crystal; space group; system; theory; remark; result; experiment
Sc5MoS9; R3; -; r2SCAN; -; E_f -1.91 eV atom⁻¹; -
La₂MnGaO₆; No. 14; -; r2SCAN+U; -; calculated direct gap Eg^dir 1.21 eV; -
RbTcN₂; No. 122; -; r2SCAN+rVV10; -; E_f -0.33 eV atom⁻¹; -
GdAg3In2; R3m; -; r2SCAN; -; "ρ 9.07 g/cm^3; formation energy with respect to competing phases 126 meV per atom; cohesive energy Ec 3.08 eV atom⁻¹; Fermi-level density of states 0.55 per eV per atom"; -
Y₃SiBi₂; No. 63; -; r2SCAN; -; "ρ 6.95 g/cm^3; formation energy with respect to competing phases 113 meV per atom; cohesive energy Ec 4.54 eV atom⁻¹; Fermi-level density of states 0.29 per eV per atom"; -
KNa₂Sb; No. 225; -; PBE; -; E_f -0.44 eV atom⁻¹; -
Lu₂HgF₈; No. 8; -; HSE06; -; volume per atom 12.8 Å³ per atom; -
Cd3In; Pm-3m; -; r2SCAN; -; E_f 0.03 eV atom⁻¹; -
CaMoTeO₆; No. 113; -; r2SCAN+U; -; "ρ 4.60 g/cm^3; formation energy with respect to competing phases 55 meV per atom"; -
Al₃CrO₆; No. 155; -; r2SCAN+U; -; magnetic moment 0.00 μ_B/atom; -
EuSeO₃; No. 40; -; r2SCAN; -; E_f -1.98 eV atom⁻¹; -
Er2O2Se; P-3m1; -; PBE; -; volume per atom 17.0 Å³ per atom; volume = 16.79 Å³/atom (diffraction)
BaAlO2I; C2221; -; HSE06; -; calculated band-gap energy 4.57 eV; -
BaLaTa₂N₅; No. 123; -; r2SCAN; -; bulk elastic modulus 187 GPa; -
Na5Sm2NbO8; P2/m; -; HSE06; 4f levels left out; calculated direct gap Eg^dir 5.36 eV; -
SeOCl₂; No. 4; -; r2SCAN+D4; -; magnetic moment 0.00 μ_B/atom; -
LiCo₂O₄; No. 227; -; r2SCAN; -; "maximum local magnetic moment 0.37 Bohr magnetons; μ0M 0.19 T; abs(P(EF)) 100 %"; -
Mo₅As₄; No. 87; -; r2SCAN; -; volume per atom 16.9 Å³ per atom; -
SrTc₂As₂; No. 139; -; r2SCAN; -; magnetic moment 0.36 μ_B/atom; -
Ni6B5; C2; -; r2SCAN; -; occupied Ni d-state mismatch relative to copper 0.50 eV; -
Be3Ti2N4; P63/mmc; -; r2SCAN; -; volume per atom 8.0 Å³ per atom; -
CoRuP; No. 189; double counting: fixed, kelvin: 600; PBEsol+DMFT at 600 K with a fixed double counting; -; DMFT magnetic-ion character of the band-edge states (lesser of the two edge values, 0 if there is no gap or a broad band defines it) 0.0 %; -
Ba3BiAs; R-3; -; r2SCAN; -; E_f -1.20 eV atom⁻¹; -
Mg₂Pt₂Pb; No. 127; -; r2SCAN; -; magnetic moment 0.00 μ_B/atom; -
LiMnO2; P-421m; -; r2SCAN+U; -; "ρ 4.18 g/cm^3; formation energy with respect to competing phases 55 meV per atom"; LiMnO2 (orthorhombic, Pmmn): density = 4.2 g/cm³
Li2SrCaH6; P4/mmm; -; r2SCAN+rVV10; -; volume per atom 10.1 Å³ per atom; -
Lu₆MnGe₂; No. 189; -; r2SCAN; -; magnetic moment 0.02 μ_B/atom; -
ordered Mg₀.₈Cd₀.₂S; No. 156; -; HSEsol; -; "calculated direct gap Eg^dir 2.70 eV; ρ 3.30 g/cm^3; formation energy with respect to competing phases 68 meV per atom"; -
In₃O₄F; No. 12; -; r2SCAN+rVV10; -; E_f -1.95 eV atom⁻¹; -
ScB₂CO₆; No. 1; -; r2SCAN; -; volume per atom 10.8 Å³ per atom; -
LuThPt₂; No. 59; -; LDA; -; magnetic moment 0.00 μ_B/atom; -
NaNiAsO4; R-3; -; r2SCAN+U; -; magnetic moment 0.00 μ_B/atom; -